Computed values

CaO (space group I4/mcm)
functional: PBEsol, harmonic
lowest optical phonon at Γ (negative if imaginary) by PBEsol: 106 cm⁻¹
highest phonon at Γ without the LO shift by PBEsol: 467 cm⁻¹
lowest phonon among the waves that double the cell (negative if imaginary) by PBEsol: 32 cm⁻¹
most imaginary phonon (negative, or 0 if there is none) by PBEsol: 0 cm⁻¹
top of the phonon spectrum by PBEsol: 549 cm⁻¹
mean phonon frequency by PBEsol: 292 cm⁻¹
experiment: CaO (Fm-3m): highest zone-centre phonon 295 cm⁻¹ (infrared dielectric response)

TlTaB2O6 (space group Cc)
functional: HSE06 hybrid DFT
theoretical least direct gap: 5.20 eV